Computed values

monoclinic AlBN₂ [Pm, monoclinic] ((001) biaxial strain, ε = +2.4%) was studied in rev-vdW-DF2, where its calculated band gap equals 1.80 eV.
TiGe3C4 [P3m1] was studied in PET-OMat-S (machine-learned potential), where its second-order elastic constant C44 equals 66.38 GPa.
SnO2 [I41/amd] (on the lattice of TiO2) was studied in HSE03, where its calculated band gap equals 5.31 eV. Experiment gives unstrained SnO2 (rutile, P42/mnm) a band gap of 3.7 eV (0 K).
tetragonal CaBaOSe [P4/mmm, tetragonal] (at 4.5 gigapascals) was studied in GW (G₀W₀@PBE), where its calculated smallest direct gap equals 2.687 eV.
Within PBE+U, MgEu2Ru2 [P4/mbm] is found to have a net magnetization of 3.09 Bohr magnetons per atom.
Within GFN1-xTB (tight binding), rhombohedral Ni₄CoSi₁₀ [R3̄m, rhombohedral] (under uniaxial strain of -1.5% in the [0001] direction) is found to have a strain energy of 0.839 meV per atom and a uniaxial stress σ (positive in tension) of -1.230 GPa.
InGa3Te4 [P3m1] was studied in r2SCAN+rVV10+SOC, where its heat of formation equals -0.40 eV/atom.
orthorhombic Li₅PS₄Cl₂ [Amm2, orthorhombic] ((001) biaxial strain, ε = +1%) was studied in DFT-PBE, where its strain energy equals 0.767 meV per atom and its average in-plane stress (tensile positive) equals 0.631 GPa.
Within DFT-PBEsol, InGa2N3 [Cm] (+3% biaxial strain in the (001) plane) is found to have a cell volume per atom of 13.2 Å³/atom.
Within MS2, orthorhombic VZr₂HfN₄ [Pmm2, orthorhombic] (remark: doubtful: the run may have ended in a false, metastable or unconverged electronic or spin state) is found to have a density of states N(E) averaged over approximately EF ± 0.2 eV of 0.440 states/eV per atom and a largest local magnetic moment (spin contribution) of 0.070 μB.
trigonal GeSb₄Te₇ (+2.4% (0001) biaxial strain, out-of-plane dimension fixed) was studied in rev-vdW-DF2 (remark: doubtful: the gap is so narrow that the bands may be crossed or inverted), where its calculated band gap equals 0.13 eV. In the lab, GeSb4Te7 (amorphous) shows an optical gap of 0.5 eV (film, optical transmission).
Within DFT-PBEsol, Pb2ZrTiO6 [P4mm] is found to have a static dielectric constant ε0 of 132.3. In experiments on PbZr0.5Ti0.5O3 (tetragonal perovskite, mainly c-axis oriented, slight rhombohedral content, P4mm), the static permittivity is 250 (film, along c, 300 K, LCR meter).
rhombohedral Al₂Cu₃Ir₃ [R3̄m, rhombohedral] was studied in vdW-DF-cx, where its density of states N(E) averaged over approximately EF ± 0.2 eV equals 0.648 states/eV per atom.
Within r2SCAN+rVV10, trigonal Si₆C₅Ge [P3m1, trigonal] (remark: doubtful) is found to have a density of states N(E) averaged over approximately EF ± 0.4 eV of 0.132 states/eV per atom.
Within DFT-r2SCAN, rhombohedral ordered Cd₀.₅Zn₀.₅O [R3m, rhombohedral] ((101̄0) biaxial strain, ε = +1.5%) is found to have a cell volume per atom of 14.0 Å³/atom.
Within DFT-PBEsol, epsilon-SnAg₃ ((001) biaxial strain, ε = +1.6%) (remark: doubtful: the k-mesh, or the interpolation on it, may be too coarse) is found to have a density of states N(E) averaged over approximately EF ± 0.2 eV of 0.248 states/eV per atom.
Mo4SSe7 [Cm] (+1.6% uniaxial strain along [010]) was studied in DFT (LDA) (remark: doubtful), where its electron effective mass m* equals 0.54 m_0.
orthorhombic GaCu₂Ag₃Ni₂ [Pmmm, orthorhombic] (at 9 gigapascals) was studied in WC, where its calculated band gap equals 0.00 eV.
Within revTPSS, hexagonal ordered Ti₀.₅Zr₀.₅N [P6̄m2, hexagonal] (+3% (101̄0) biaxial strain, out-of-plane dimension fixed) is found to have a density of states N(E) averaged over approximately EF ± 0.2 eV of 0.305 states/eV per atom and an average Fermi velocity of 5.034 10⁵ m/s.
α-AgSbS₂ [C2/c, monoclinic] was studied in DFT-r2SCAN, where its electron effective mass m* equals 0.61 m_0.
LiInTe2 [P3m1] (+0.75% biaxial strain in the (0001) plane) was studied in DFT-PBEsol, where its cell volume per atom equals 32.3 Å³/atom.
Within TPSS, trigonal VTiCN [P3m1, trigonal] (in the TiNbCN lattice) is found to have a density of states N(E) averaged over approximately EF ± 0.2 eV of 0.701 states/eV per atom, an average Fermi velocity of 2.207 10⁵ m/s, a degree of spin polarisation around EF of 14.91 % and a largest local magnetic moment (spin contribution) of 0.587 μB.
Within DFT-PBE, orthorhombic MoTa [Cmmm, orthorhombic] is found to have a calculated density of 13.61 g/cm³, an average nearest-neighbour interatomic distance of 2.764 Å, a lattice parameter a of 3.238 Å, a b-axis length of 4.659 Å, a cell length c of 4.481 Å and a mean distance between the tantalum site and the 14 closest atoms of 2.986 Å.
Within PET-OMat-S (machine-learned potential), triclinic SrCsCl₃ [P1, triclinic] (remark: doubtful; without LO-TO splitting) is found to have a highest-frequency Γ mode without LO–TO splitting of 221 cm-1.